Hf2Ta3C5 in R-3m, +2% biaxial strain in the (0001) plane by SevenNet-l3i5 (machine-learned potential) → volume per atom 12.0 A^3/atom
cubic ZrBaO3, -1.5% biaxial strain in the (001) plane by DFT (LDA) → volume per atom 14.1 A^3/atom; vs experimental value: unstrained ZrBaO3 (Pm-3m): volume = 14.73 Å³/atom (diffraction)
trigonal Hg3CdS2Se2 in P3m1, #156 by DFT-PBEsol → volume per atom 27.1 A^3/atom
HfSiC2 in R3m, +1% biaxial strain in the (0001) plane by rev-vdW-DF2 → volume per atom 13.4 A^3/atom
ScInAlN3 in P3m1, -3% uniaxial strain along [1-100] by DFT (LDA) → volume per atom 10.3 A^3/atom
Mo2As2O in R-3m, -1.5% uniaxial strain along [0001] by DFT-PBEsol → volume per atom 19.3 A^3/atom
AuBr in P42/ncm by r2SCAN+D3(BJ) → volume per atom 27.5 A^3/atom; vs experimental value: volume = 28.02 Å³/atom (diffraction)
rhombohedral GeSi6 in R3m, #160, +1% biaxial strain in the (0001) plane by DFT (LDA) → volume per atom 20.5 A^3/atom
monoclinic Sn7C in Cm, #8 by DFT-PBEsol → volume per atom 28.6 A^3/atom
orthorhombic Al4TaTi in Amm2, #38, -3% uniaxial strain along [010] by PET-MAD-S 1.6 (machine-learned potential) → volume per atom 15.5 A^3/atom
orthorhombic ZnMgBa4As4 in I222, #23, -1.5% biaxial strain in the (001) plane by DFT-PBE → volume per atom 31.4 A^3/atom
SeS in C2, C2 order with 100% unlike pairs by PBEsol+D3 → volume per atom 21.8 A^3/atom
hexagonal Cd2MgS3 in P63mc, #186, +1% biaxial strain in the (10-10) plane by DFT-PBE → volume per atom 25.3 A^3/atom
hexagonal MoSnSe4 in P-6m2, #187 by PBE+D3(BJ) → volume per atom 22.2 A^3/atom
Li3AsO4 in Pmn21, +1% biaxial strain in the (001) plane by DFT-PBE → volume per atom 11.0 A^3/atom
B2 CoTi in Pm-3m by PW91 → volume per atom 13.2 A^3/atom
orthorhombic Zr2PbMgS6 in Pmm2, #25, -0.5% biaxial strain in the (100) plane by DFT-PBEsol → volume per atom 27.0 A^3/atom
rock-salt PbSe by rev-vdW-DF2 → volume per atom 30.4 A^3/atom; vs experimental value: volume = 28.45 Å³/atom (120 K, diffraction)
orthorhombic CuSrBaO3 in Imm2, #44 by DFT-PBEsol → volume per atom 15.7 A^3/atom
tetragonal GeSc2S2Te2 in I-4m2, #119 by DFT-PBE → volume per atom 24.8 A^3/atom
tetragonal Ge2HfTiO6 in P4/mmm, #123 by DFT-PBE → volume per atom 12.8 A^3/atom
tetragonal Al5CoWTi in P4/mmm, #123 by DFT-r2SCAN → volume per atom 14.4 A^3/atom
hexagonal Pb3Co9Pr3Si2 in P-62m, #189 by DFT-PBE → volume per atom 16.6 A^3/atom
orthorhombic PbCsI2Br in Pmmm, #47, started as P21/m by revPBE+D3 → volume per atom 47.5 A^3/atom; vs experimental value: PbCsI2Br (P21/m): volume = 48.16 Å³/atom (295 K, diffraction)